Mg<sub>2</sub>Zn<sub>3</sub>S<sub>2</sub>Se<sub>3</sub> [Imm2], +2% isotropic strain within the (010) plane
functional: DD-r²SCANH+SOC
calculated VBM–CBM gap: 3.35 eV

Al<sub>3</sub>SbO<sub>7</sub> [R3m]
functional: HSE06
calculated VBM–CBM gap: 4.04 eV

AuCuCl<sub>6</sub> [R-3]
functional: HSE06
remark: doubtful
calculated VBM–CBM gap: 0.62 eV

TiVHf2S8 [P-3m1]
functional: HSE06+D3(BJ)
calculated VBM–CBM gap: 0.27 eV

Sr<sub>2</sub>Ca<sub>2</sub>Bi<sub>2</sub>Se [I4/mmm], pressurized to 1 GPa
functional: HSE06
calculated VBM–CBM gap: 0.97 eV

Hg5ZnSe5Te [Pmm2]
functional: HSE06
calculated VBM–CBM gap: 0.00 eV

gallium phosphide (GaP) [Pa-3], at the lattice parameters of GaAs
functional: HSE06
calculated VBM–CBM gap: 0.61 eV
lab value: unstrained GaP (zincblende, F-43m): band gap 2.25 eV (300 K)

Ag<sub>4</sub>SiGeS<sub>6</sub> [Cm], pressurized to 2 GPa
functional: HSE06
calculated VBM–CBM gap: 1.96 eV

C16Co3CrNO14 [P21/m], at 6 GPa
functional: HSE06
calculated VBM–CBM gap: 2.89 eV

Cu2SO3 [P21/c], -0.8% biaxial strain in the (010) plane
functional: HSE06
calculated VBM–CBM gap: 3.33 eV

Li4HF3 [Pm-3m], +1.5% uniaxial strain along [111], other dimensions held
functional: rSCAN
calculated VBM–CBM gap: 7.65 eV

GePb<sub>4</sub>C<sub>4</sub>Sn [I-4]
functional: HSE06
calculated VBM–CBM gap: 0.00 eV

LaZnGa [C2/m]
functional: HSE06
calculated VBM–CBM gap: 0.00 eV

In<sub>3</sub>GaAl<sub>4</sub>SbAs<sub>7</sub> [Pm], +1.2% isotropic strain within the (100) plane
functional: r²SCAN0
calculated VBM–CBM gap: 1.67 eV

Sc<sub>8</sub>Ru<sub>2</sub>ZnHg [I4/mmm]
functional: r²SCAN
calculated VBM–CBM gap: 0.00 eV

Ta<sub>2</sub>In<sub>2</sub>C [R-3m]
functional: HSEsol
calculated VBM–CBM gap: 0.00 eV

C10H8Br2Cl2N2Pd [P-1], at 2 GPa
functional: vdW-DF-C09
calculated VBM–CBM gap: 2.19 eV

ZnSnCl6 [R-3]
functional: HSE06
calculated VBM–CBM gap: 3.19 eV

CsNaGeF<sub>6</sub> [P312]
functional: PBE0
calculated VBM–CBM gap: 9.06 eV

Ba<sub>3</sub>Bi<sub>4</sub>O<sub>9</sub> [R32]
functional: GW (G0W0 from PBEsol)
calculated VBM–CBM gap: 2.26 eV

ZrMnGe [P-62m]
functional: mBEEF
calculated VBM–CBM gap: 0.00 eV

CN<sub>6</sub>O [Pnma], +1.5% isotropic strain within the (001) plane
functional: r²SCAN0
calculated VBM–CBM gap: 5.84 eV

HfZrTi<sub>6</sub>Mn<sub>4</sub> [I4/mmm], pressurized to 10 GPa
functional: r²SCAN+rVV10+SOC
calculated VBM–CBM gap: 0.00 eV

RbICl6 [R-3m]
functional: HSE06
calculated VBM–CBM gap: 2.46 eV

PbGe<sub>3</sub> [P3m1], at the lattice parameters of SnGe<sub>3</sub>
functional: r²SCAN
calculated VBM–CBM gap: 0.00 eV

Ta<sub>2</sub>Mn<sub>3</sub>Al [Cmmm], +1.2% isotropic strain within the (001) plane
functional: r²SCAN
calculated VBM–CBM gap: 0.00 eV

La2Ru3CoGa4 [P-4m2]
functional: r²SCAN
calculated VBM–CBM gap: 0.00 eV

Al<sub>6</sub>Te<sub>2</sub>Se<sub>3</sub>S [P3m1]
functional: HSE06+D3(BJ)
calculated VBM–CBM gap: 1.41 eV

Hf<sub>2</sub>Ti<sub>2</sub>BiSb [I4mm]
functional: TPSS
calculated VBM–CBM gap: 0.00 eV

K<sub>2</sub>N<sub>2</sub>F [C2/m]
functional: MS1
calculated VBM–CBM gap: 0.00 eV

Xe [Fmmm]
functional: HSE06+D3
calculated VBM–CBM gap: 7.31 eV
lab value: Xe (Fm-3m): band gap 9.3 eV (exciton series limit in absorption and reflection)

36H-silicon carbide, -2.25% biaxial strain parallel to (0001), zero out-of-plane strain
functional: DD-PBE0
calculated VBM–CBM gap: 2.64 eV
lab value: unstrained SiC (4H, P63mc): band gap 3.26 eV (300 K)